Computed values

CrLaS3 (No. 62) was studied in HSE06, where its calculated smallest direct gap equals 1.06 eV.
silver metaborate (No. 119) was studied in HSE06, where its calculated smallest direct gap equals 3.49 eV.
Within r2SCAN+rVV10, Nb2ZrO7 (No. 19) is found to have a calculated smallest direct gap of 2.92 eV.
Within r²SCAN, LaCu3O6 (P21/c) is found to have a calculated smallest direct gap of 0.94 eV.
Within HSE06, Ga2NbO5 (Cc) is found to have a calculated smallest direct gap of 3.74 eV and a crystal density of 5.50 g/cm³.
NaAgFe2S4 (Pc) was studied in HSE06, where its calculated smallest direct gap equals 2.20 eV, its crystal density equals 3.42 g/cm³ and its energy above the convex hull of competing phases equals 6 meV per atom.
Within HSE06, Co2MnO6H (No. 8) is found to have a calculated smallest direct gap of 1.62 eV.
RuScFeO5 (No. 14) was studied in r2SCAN+U, where its calculated smallest direct gap equals 0.79 eV.
Within r2SCANh, V2Mg4CuO10 (No. 5) is found to have a calculated smallest direct gap of 1.76 eV, a crystal density of 3.92 g/cm³ and an energy above the convex hull of competing phases of 85 meV per atom.
Within HSE06, lithium carbide (No. 71) is found to have a calculated smallest direct gap of 4.72 eV.
AlScSiO5 (No. 15) was studied in r²SCAN, where its calculated smallest direct gap equals 5.40 eV.
Within r²SCAN, Sr2LaScO5 (P21212) is found to have a calculated smallest direct gap of 3.92 eV.
HgMgSeS (No. 160) was studied in HSE06, where its calculated smallest direct gap equals 1.24 eV.
Within r2SCAN+U, ScNiCaO4 (No. 14) is found to have a calculated smallest direct gap of 0.57 eV.
Ca2AsI (No. 227) was studied in HSE06, where its calculated smallest direct gap equals 2.18 eV, its crystal density equals 3.79 g/cm³ and its energy above the convex hull of competing phases equals 8 meV per atom.
Nb2RuO7 (No. 1) was studied in r2SCAN+rVV10, where its calculated smallest direct gap equals 0.43 eV.
LiK2CsGe4 (No. 62) was studied in HSE06, where its calculated smallest direct gap equals 1.90 eV and its calculated band gap in the presence of spin-orbit coupling equals 1.85 eV.
Within HSE06, BaAl(BO3)F2 (P-62c) is found to have a calculated smallest direct gap of 8.40 eV. As measured, BaAl(BO3)F2 (P-62c) has an optical gap of 7.52 eV (UV absorption edge).
Within HSE06, MnHgS2 (No. 122) is found to have a calculated smallest direct gap of 2.05 eV.
Within r2SCAN+U+rVV10, PdFeSbO5 (No. 4) is found to have a calculated smallest direct gap of 0.23 eV.
TlSe-type thallium indium diselenide was studied in HSE06, where its calculated smallest direct gap equals 1.10 eV. When it is measured, the smallest direct gap is 1.36 eV (TlSe type, single crystal, forbidden direct transition, extrapolated to zero pressure, optical absorption).
Ti2Sc3Cs3S10 (No. 8) was studied in HSE06, where its calculated smallest direct gap equals 1.33 eV and its calculated band gap in the presence of spin-orbit coupling equals 1.32 eV.
InBa2LiO4 (No. 82) was studied in r2SCANh, where its calculated smallest direct gap equals 4.07 eV, its calculated band gap in the presence of spin-orbit coupling equals 4.07 eV, its crystal density equals 5.72 g/cm³ and its energy above the convex hull of competing phases equals 118 meV per atom.
Rh2Ni2O5 (No. 62) was studied in r2SCAN+U, where its calculated smallest direct gap equals 1.39 eV.